## SnGeO4 (I-4m2), -1.5% biaxial strain in the (100) plane
rigid-ion Morse (force field) results
V/N: 11.5 Å^3/atom

## beta-HgS (F-43m)
PET-OMAD-S (machine-learned potential) results
V/N: 25.3 Å^3/atom
experimental value: volume = 25.05 Å³/atom (diffraction)

## Na₂HgS₂ (I4/mmm, No. 139)
DFT (PBE) results
V/N: 26.9 Å^3/atom

## CsCl-type ruthenium monoaluminide, under an applied pressure of 12 GPa
DFT (PBEsol) results
V/N: 12.5 Å^3/atom
experimental value: RuAl (Pm-3m) at ambient pressure: volume = 13.39 Å³/atom (diffraction)

## nickeline (nickel monoarsenide), (112̄0) in-plane biaxial strain of +1%
DFT (PBEsol) results
V/N: 14.0 Å^3/atom
experimental value: unstrained NiAs (P63/mmc): volume = 14.07 Å³/atom (diffraction)

## zinc blende SiGe, under an applied pressure of 2 GPa
DFT (PBEsol) results
V/N: 21.0 Å^3/atom

## zinc blende aluminium antimonide
DFT (PBEsol) results
V/N: 29.2 Å^3/atom
experimental value: volume = 28.86 Å³/atom (diffraction)

## ZrCu₂Zn (Fm3̄m, No. 225)
DFT-LDA results
V/N: 13.9 Å^3/atom
experimental value: volume = 14.75 Å³/atom (diffraction)

## Al₄As₃N (P4̄3m, No. 215)
PET-OMAD-S (machine-learned potential) results
V/N: 19.0 Å^3/atom

## TiSiO4 (F-43m)
DFT (PBEsol) results
V/N: 20.6 Å^3/atom

## rock salt titanium monocarbide (Fm3̄m, No. 225), (001) in-plane biaxial strain of +2.4%
MEAM (force field) results
V/N: 11.2 Å^3/atom
experimental value: unstrained TiC (Fm-3m): volume = 10.13 Å³/atom (diffraction)

## ZrRuNb₂N₄ (P6̄m2, No. 187)
r2SCAN meta-GGA results
V/N: 10.8 Å^3/atom

## zinc blende gallium(III) phosphide, (001) in-plane biaxial strain of +0.75%
PBE+rVV10L results
V/N: 20.8 Å^3/atom
experimental value: unstrained GaP (F-43m): volume = 20.24 Å³/atom (diffraction)

## Hf₂MgB₆ (R3̄m, No. 166)
PET-OMAD-S (machine-learned potential) results
V/N: 9.7 Å^3/atom

## rhombohedral barium titanium oxide
DFT (PBEsol) results
V/N: 12.8 Å^3/atom
experimental value: volume = 12.84 Å³/atom (diffraction)

## calcite calcium carbonate (R3̄c, No. 167)
DFT (PBEsol) results
V/N: 12.2 Å^3/atom
experimental value: volume = 12.25 Å³/atom (diffraction)

## SrZn₂Ge₂ (I4/mmm, No. 139)
DFT (PBEsol) results
V/N: 19.9 Å^3/atom

## PtCuAl (P3m1, No. 156)
r2SCAN meta-GGA results
V/N: 14.0 Å^3/atom

## ScAuGe (P6₃mc, No. 186), (0001) in-plane biaxial strain of -3%
AM05 results
V/N: 17.6 Å^3/atom
experimental value: unstrained ScAuGe (P63mc): volume = 18.34 Å³/atom (diffraction)

## B1 rubidium chloride
DFT (PBE) results
V/N: 37.5 Å^3/atom
experimental value: volume = 35.63 Å³/atom (diffraction)

## w-boron nitride (P6₃mc, No. 186), (101̄0) in-plane biaxial strain of -3.6%
PET-OMat-S (machine-learned potential) results
V/N: 5.6 Å^3/atom
experimental value: unstrained BN (F-43m): volume = 5.91 Å³/atom (diffraction)

## rock salt tantalum monocarbide
r2SCAN meta-GGA results
V/N: 11.1 Å^3/atom
experimental value: volume = 11.04 Å³/atom (diffraction)

## Al₃NP₂ (P3m1, No. 156)
PET-OMat-S (machine-learned potential) results
V/N: 17.2 Å^3/atom

## MgBe₂N₂ (P3̄m1, No. 164), under an applied pressure of 4.5 GPa
DFT (PBEsol) results
V/N: 7.4 Å^3/atom
experimental value: MgBe2N2 (P-3m1) at ambient pressure: volume = 7.70 Å³/atom (diffraction)